Simulation summary

* monoclinic In5GaAs6 [Cm]: PET-OMat-S+D3(BJ) (machine-learned potential) bulk elastic modulus 56 GPa
* monoclinic ordered TiMo0.5W0.5Ge2Si2 [C2]: PET-MAD-S 1.6 (machine-learned potential) bulk elastic modulus 155 GPa
* tetragonal ordered YAl0.5In2.5 [I4/mmm]: PBE bulk elastic modulus 56 GPa
* spinel Zn2SnO4: PBEsol bulk elastic modulus 167 GPa [measured: bulk modulus 150 GPa (inverse cubic spinel, 300 K, high-pressure synchrotron powder XRD)]
* orthorhombic Al3As2P [Cmc21]: SevenNet-l3i5 (machine-learned potential) bulk elastic modulus 74 GPa
* rhombohedral LiFe6Si3Ge [R3m]: PET-OMat-S (machine-learned potential) bulk elastic modulus 165 GPa
* chalcopyrite ZnGeP2 [I-42d]: PBE bulk elastic modulus 75 GPa [measured: bulk modulus 79 GPa (energy-dispersive x-ray diffraction in a diamond anvil cell)]
* monoclinic Fe2CoPt2Mn3 [C2/m]: MACE-MPA-0 (machine-learned potential) bulk elastic modulus 137 GPa
* hexagonal VNbC2 [P-6]: PET-OMAD-S (machine-learned potential) bulk elastic modulus 252 GPa
* cubic BaSrGaVO6 [F-43m]: PET-MAD-S 1.6 (machine-learned potential) bulk elastic modulus 173 GPa
* YAlO3 [R32]: SevenNet-l3i5 (machine-learned potential) bulk elastic modulus 163 GPa [measured: YAlO3 (Pnma): bulk modulus 204 GPa (room-temperature measured value quoted from Poirier)]
* orthorhombic IrNiGaBi [Pmn21]: PET-OMat-S (machine-learned potential) bulk elastic modulus 121 GPa
* triclinic SnCSi22 [P1]: GFN1-xTB (tight binding) bulk elastic modulus 90 GPa
* L10 NiPt: MEAM (force field) bulk elastic modulus 232 GPa
* alpha-Al2O3 [R-3c]: r²SCAN+rVV10 bulk elastic modulus 260 GPa [measured: bulk modulus 257 GPa (corundum, isothermal)]
* orthorhombic MnFe3 [Cmmm]: PET-OMat-S (machine-learned potential) bulk elastic modulus 161 GPa
* TaV2B6 [R-3m]: r2SCAN bulk elastic modulus 299 GPa
* hexagonal RbNiCl3 [P63/mmc]: MACE-MPA-0+D3(BJ) (machine-learned potential) (remark: not the ground state) bulk elastic modulus 22 GPa
* CdHg4Te5 [I-4m2]: SevenNet-l3i5 (machine-learned potential) bulk elastic modulus 34 GPa
* TiMoN2O2 [C2/m]: PBEsol bulk elastic modulus 185 GPa
* orthorhombic ordered TaAs0.5P0.5 [Imm2]: PBE bulk elastic modulus 190 GPa
* fcc Sc: PET-OMat-S (machine-learned potential) bulk elastic modulus 49 GPa [measured: Sc (α, close-packed hexagonal, P63/mmc): bulk modulus 56.6 GPa (300 K)]
* hexagonal CaAgP [P-62m]: PBEsol bulk elastic modulus 78 GPa
* trigonal TaVNbN3 [P3]: PET-OMat-S (machine-learned potential) bulk elastic modulus 286 GPa